DFT results

Formula & Symmetry & System & experimental value & Theory & Remark & Result \\
\hline
intermetallic Hf6MoWCo4 & I4/mmm, #139 & - & - & DFT (PBEsol) & - & heat of formation -0.24 eV atom⁻¹ \\
TiGeO4 & I-4m2 & - & - & HLE17 & - & theoretical energy band gap 2.36 eV \\
intermetallic HfTi2V6Mn3 & Immm, #71 & -1.2% biaxial strain parallel to (001) & - & r2SCAN meta-GGA & - & N(E) within ~0.4 eV of E_F 0.979 states/eV per atom; strain-induced change in total energy 4.234 meV atom⁻¹; average in-plane stress (tensile positive) -4.220 GPa \\
rubidium beryllium arsenide (RbBeAs) & P-6m2, #187 & - & - & DFT-LDA & - & heat of formation -0.39 eV atom⁻¹ \\
NbS & P-6m2 & - & - & DFT-LDA & without LO-TO splitting & highest-frequency Γ mode without LO–TO splitting 381 cm-1 \\
CaBiO2I & I4mm, #107 & - & - & HSE06 hybrid DFT & - & energy at which optical absorption first reaches 10 per micrometre 3.550 eV; reflectance (589 nm) 14.88 %; n(589 nm) 2.256; absorption index k at 589 nm 0.000; n(193 nm) 2.499; absorption index k at 193 nm 1.231 \\
Cu2ZnSnS4 & I-4 & +1.2% biaxial strain in the (001) plane & - & LDA+U & - & theoretical energy band gap 0.42 eV \\
KAg2SbSe4 & I-42m & +1% biaxial strain in the (100) plane, other dimensions held & - & DFT (PBEsol) & - & N(E) within ~0.2 eV of E_F 0.038 states/eV per atom; strain-induced change in total energy 1.204 meV atom⁻¹; average in-plane stress (tensile positive) 0.668 GPa \\
Si3C & P-4m2, #115 & +1.6% biaxial strain in (001), no Poisson relaxation & - & M06-SX & - & N(E) within ~0.2 eV of E_F 0.032 states/eV per atom \\
manganese palladium phosphide (MnPd5P) & P4/mmm, #123 & - & saturation moment per atom = 0.5714 μB (anti-CeCoIn5-type tetragonal, powder, 2 K, isothermal magnetization) & r2SCAN meta-GGA & - & net spin moment 0.66 μB per atom \\
Tl2H2I3Br & Fmm2, #42 & +0.5% biaxial strain parallel to (001) & - & LAK & - & theoretical lowest direct bandgap 2.742 eV \\
magnesium cadmium mercury sulfide (MgCdHg2S4) & I-42m, #121 & - & - & HISS & - & theoretical energy band gap 2.17 eV \\
intermetallic CdCuZn2 & P4/mmm, #123 & - & - & HSE06 hybrid DFT & - & theoretical energy band gap 0.00 eV \\
sodium hydrosulfide & P2_1/m, #11 & lattice parameters set to NaHSe values & - & DFT-LDA & without LO-TO splitting & highest-frequency Γ mode without LO–TO splitting 2473 cm-1 \\
NaAcSbH & P-6m2, #187 & - & - & r2SCAN meta-GGA & - & volume per atom 23.7 A^3/atom \\
BiSI & C2/m & - & BiSI (Pnma): volume = 29.62 Å³/atom (diffraction) & MACE-MPA-0+D3(BJ) (machine-learned potential) & - & volume per atom 30.4 A^3/atom \\
zinc selenide & - & +2% biaxial strain in (110), no Poisson relaxation & unstrained ZnSe (F-43m): band gap = 2.82 eV & HSE06 hybrid DFT & - & theoretical energy band gap 2.18 eV \\
tin silicide (SnSi3) & P3m1, #156 & +0.75% biaxial strain parallel to (0001) & - & r2SCAN meta-GGA & - & strain perpendicular to the (0001) plane -0.225 % \\
lithium orthotantalate & C2/m, #12 & - & Li3TaO4 (C2/c): volume = 9.39 Å³/atom (diffraction) & WC & - & volume per atom 9.3 A^3/atom \\
rutile ruthenium dioxide & - & -1.5% biaxial strain parallel to (001) & unstrained RuO2 (rutile, P42/mnm): highest zone-centre phonon = 715 cm⁻¹ (B2g, highest of Raman-active modes only, Raman scattering) & GFN1-xTB (tight binding) & without LO-TO splitting & highest-frequency Γ mode without LO–TO splitting 575 cm-1 \\
Al2B3P4Sb & R3m, #160 & - & - & PET-OMAD-S (machine-learned potential) & without LO-TO splitting & highest-frequency Γ mode without LO–TO splitting 742 cm-1 \\
intermetallic RhPtNiAl3 & P3m1, #156 & -4.5% biaxial strain in (0001), no Poisson relaxation & - & r2SCAN meta-GGA & - & out-of-plane (c-axis) ρλ product 8.175 10⁻¹⁶ Ω m²; strain-induced change in total energy 89.06 meV atom⁻¹; average in-plane stress (tensile positive) -26.73 GPa \\
cadmium tin iodide (CdSn2I6) & C2/m, #12 & +1% axial strain in the [100] direction & - & rVV10 & - & frequency of the lowest Γ-point optical mode (negative values denote imaginary frequencies) 19.08 cm-1 \\
intermetallic Pd8Zn & I4/mmm, #139 & - & - & PET-MAD-S 1.6 (machine-learned potential) & - & heat of formation -0.17 eV atom⁻¹ \\